## (110)-oriented In2 N5 Sc2 Y1 surface [C2/m, no. 12], 9.4 Å thick layer
PBE results
conduction band minimum below the vacuum level: 3.3 eV

## Al1 In1 S3 [R32, no. 155]
PBEsol results
single-crystal elastic constant C33: 143.9 GPa
single-crystal elastic constant C44: 31.77 GPa
maximum phonon frequency at Γ (simulation cell): 370.9 cm^-1
Poisson's ratio ν_H in the Hill approximation: 0.325
polycrystalline longitudinal sound velocity: 5.883 km/s
polycrystalline transverse sound velocity: 2.998 km/s

## TiPd2Ag [Pmmn]
MACE-MPA-0 (machine-learned potential) results
compression modulus: 147 GPa

## ordered W0.5Mo0.5S1.75Se0.25 [Cm, no. 8], P substitutional on S (site 4 of 7), on 1 of 14 sublattice sites
r2SCAN results
calculated width of the largest electronic gap close to E_F: 0.574 eV
calculated occupied-unoccupied gap: 0.000 eV

## (110)-oriented Cl1 Cs1 F1 Rb1 surface [P4mm, no. 99], 6.3 Å thick layer
LDA results
surface energy σ: 0.2 J/m2

## alpha-BiFeO3, neutral Bi on the Fe site, 30-atom host supercell
r2SCAN results
calculated width of the largest electronic gap close to E_F: 0.793 eV
calculated occupied-unoccupied gap: 0.793 eV

## As1 Ga2 N1 [Cm, no. 8], neutral As vacancy (site 1 of 4), 32-atom supercell, elemental reference states
PBE results
formation energy: 1.7 eV

## ordered Cd0.75Zn0.25Te0.5Se0.5 [Cmm2, no. 35]
MS2 results
remark: doubtful: it includes the strain energy of another functional's geometry
ΔE_f: -0.5 eV/atom

## ordered Ge0.5Sn0.5O2 [C2, no. 5]
PBEsol results
calculated band-gap energy: 2.4 eV

## ordered Si2.5Ge0.5N4 [Pm, no. 6], neutral F in an interstitial position, 28-atom host supercell
mBJ results
remark: doubtful
total spin magnetic moment of the cell: 0.241 Bohr magnetons
maximum spin magnetic moment on a single atom: 0.047 Bohr magnetons

## SrAl2Si2 [P-3m1], Cd substituting for Al, 1 in 12
PET-OMat-S (machine-learned potential) results
substitution energy: 0.6 eV

## Bi1 Sb3 Se2 Te4 [Pm, no. 6], 2D form, 2 monolayers
MACE-MPA-0+D3(BJ) (machine-learned potential) results
cleaving energy: 0.4 J/m2

## O8 Sn7 Zn1 [Cm, no. 8], 2D form, layer number N = 1
SevenNet-0+D3(BJ) (machine-learned potential) results
remark: doubtful: it relaxed to a cell whose proportions differ from the given one's by over 8%
cleaving energy: 0.4 J/m2

## Cl1 O1 Y1, 2D form
HSE06@PBE results
conduction band minimum below the vacuum level: 1.7 eV

## FeNiB2 [Amm2]
PBE results
DOS within ~0.4 eV of E_F: 0.446 states/eV per atom
spin polarization around the Fermi energy: -6.86 %
maximum spin magnetic moment on a single atom: 1.162 Bohr magnetons

## HfWO4 [Cmmm], (010) surface, 6.9 Å film
PBEsol results
surface energy σ: 1.0 J/m2

## Fe, (001) film, about 9 Å thick, with Co for the outermost Fe
PBEsol results
electron work function: 4.1 eV

## Al4 Sr1 [I4/mmm, no. 139], neutral Al vacancy (4-fold site), 45-atom cell, Al-rich growth conditions
PBEsol results
remark: doubtful
formation energy: 1.1 eV

## (010)-oriented Al1 Cu3 surface [P2_1/m, no. 11], 8.1 Å thick layer
PBE+D3 results
electron work function: 4.3 eV

## Ta [Im-3m]
PBEsol results
volume per atom: 18 Å³/atom
experiment: volume 18.06 Å³/atom (diffraction)

## ordered Cd0.5Zn0.5S [P3m1, no. 156]
HSEsol results
calculated width of the largest electronic gap close to E_F: 2.426 eV
calculated occupied-unoccupied gap: 2.426 eV

## Bi4S3Te3, As substituting for S (3-fold site) in a sheet, 1 in 6
LDA results
remark: doubtful: it includes the strain energy of another functional's geometry
substitution energy: 1.7 eV

## Y2Ti2GeSi [P4mm], neutral Si vacancy, 24-atom cell
LDA results
DOS within ~0.4 eV of E_F: 1.104 states/eV per atom

## ordered InP0.2As0.8 [R3m, no. 160]
PET-OMat-S (machine-learned potential) results
Voigt–Reuss–Hill shear modulus: 26.83 GPa
VRH Young's modulus: 68.24 GPa
single-crystal elastic constant C11: 90.78 GPa
single-crystal elastic constant C12: 31.46 GPa
single-crystal elastic constant C13: 26.26 GPa
single-crystal elastic constant C33: 98.55 GPa